DFT results

compound	symmetry	theory	remark	largest spin moment on one atom [μB]	measured
Ba2LaRuO6	P-1	EV93	not the ground state	2.043	ordered moment = 1.96 μB (powder, for Ru, neutron diffraction)
V2SiO5	I4_1/amd	r²SCAN+D3(BJ)-ATM	-	1.672	-